Calculations on h-TiBaO₃ (+2% [1-100] uniaxial strain) with PET-MAD-S 1.6 (machine-learned potential) yield a lowest zone-centre optic mode frequency (negative when imaginary) of -156.6 cm^-1.
With MACE-MPA-0 (machine-learned potential), we obtain for ordered GaP₀.₅As₀.₅ (space group R3m, #160) (in the In₂PAs lattice) a lowest zone-centre optic mode frequency (negative when imaginary) of 77.24 cm^-1.
Calculations on a nanosheet of ScSbSe₂Te with DFT-PBE yield a lowest zone-centre optic mode frequency (negative when imaginary) of 51.85 cm^-1.
With AM05, we obtain for InF₃ (space group R-3c, #167) a lowest zone-centre optic mode frequency (negative when imaginary) of 88.98 cm^-1.
Calculations on ordered Sc₀.₅Ga₀.₅N (space group R-3m, #166) with DFT-PBE yield a lowest zone-centre optic mode frequency (negative when imaginary) of 124.5 cm^-1.
Calculations on a nanosheet of GaSb with DFT-PBE yield a lowest zone-centre optic mode frequency (negative when imaginary) of -99.32 cm^-1.
Calculations on Cd₂PI (space group P3m1, #156) (-1.6% biaxial strain parallel to (0001)) with rev-vdW-DF2 yield a lowest zone-centre optic mode frequency (negative when imaginary) of 27.10 cm^-1.
Calculations on w-BN (-0.75% biaxial strain parallel to (0001)) with PET-OMAD-S (machine-learned potential) yield a lowest zone-centre optic mode frequency (negative when imaginary) of 447.4 cm^-1.
Calculations on MoCrN₂ (space group P-3m1, #164) with SevenNet-l3i5 (machine-learned potential) yield a lowest zone-centre optic mode frequency (negative when imaginary) of 81.63 cm^-1.
Calculations on TiSi₂O₆ (space group C2, #5) (+2% biaxial strain parallel to (100)) with DFT-PBEsol yield a lowest zone-centre optic mode frequency (negative when imaginary) of 72.24 cm^-1, a one-third of the trace of the high-frequency dielectric tensor of 2.828 and a polarization-averaged long-wavelength refractive index of 1.682.
With GFN1-xTB (tight binding), we obtain for ordered Si₀.₅Ge₀.₅ (space group P3m1, #156) (at 2 GPa) a lowest zone-centre optic mode frequency (negative when imaginary) of 44.96 cm^-1.
With EAM (force field), we obtain for C15 ZrFe2 (space group Fd-3m) a lowest zone-centre optic mode frequency (negative when imaginary) of 178.8 cm^-1.
Calculations on Sb₂Se₂Te (space group R-3m, #166) with MACE-MPA-0+D3(BJ) (machine-learned potential) yield a lowest zone-centre optic mode frequency (negative when imaginary) of 61.17 cm^-1.
With CHGNet 0.3.0 (machine-learned potential), we obtain for NiCoNa₂O₄ (space group P-3m1, #164) a lowest zone-centre optic mode frequency (negative when imaginary) of -127.2 cm^-1.
Calculations on AlGa₂P₂Sb (space group Imm2, #44) with DFT-r2SCAN yield a lowest zone-centre optic mode frequency (negative when imaginary) of 74.70 cm^-1.
Calculations on Cd₅MgS₃Se₃ (space group P3m1, #156) with PET-MAD-S 1.6 (machine-learned potential) yield a lowest zone-centre optic mode frequency (negative when imaginary) of 23.22 cm^-1.
Calculations on BeHgS₂ (space group P3m1, #156) with PET-OMat-S (machine-learned potential) yield a lowest zone-centre optic mode frequency (negative when imaginary) of 63.96 cm^-1.
With MACE-MPA-0+D3(BJ) (machine-learned potential), we obtain for Na₂GeS₃ (space group Cmc2₁, #36) a lowest zone-centre optic mode frequency (negative when imaginary) of 60.97 cm^-1.
Calculations on TiSiO4 (space group P2) with DFT-PBE yield a lowest zone-centre optic mode frequency (negative when imaginary) of 29.68 cm^-1.
With DFT-r2SCAN, we obtain for cubic WO₃ (-1% biaxial strain parallel to (001)) a lowest zone-centre optic mode frequency (negative when imaginary) of -299.6 cm^-1.
With DFT-PBEsol, we obtain for ordered Mg₀.₅Zn₀.₅O (space group Cm, #8) (+0.75% biaxial strain parallel to (001)) a lowest zone-centre optic mode frequency (negative when imaginary) of 106.0 cm^-1, a one-third of the trace of the high-frequency dielectric tensor of 3.756 and a polarization-averaged long-wavelength refractive index of 1.938.
Calculations on Ga4Sb3Bi (space group P-4m2) with DFT-PBE yield a lowest zone-centre optic mode frequency (negative when imaginary) of 36.36 cm^-1.
Calculations on Tl2SiF6 (space group Fm-3m) with DFT-r2SCAN yield a lowest zone-centre optic mode frequency (negative when imaginary) of 46.45 cm^-1, a one-third of the trace of the high-frequency dielectric tensor of 2.541, a polarization-averaged long-wavelength refractive index of 1.594 and a birefringence (ne − no) of 0.000. Measurements on Tl2SiF6 (Fm-3m) find a refractive index of 1.546 (powder, at 589 nm, grain immersion in white light).
With SevenNet-l3i5 (machine-learned potential), we obtain for SnPdAgAu (space group P3m1, #156) a lowest zone-centre optic mode frequency (negative when imaginary) of 64.52 cm^-1.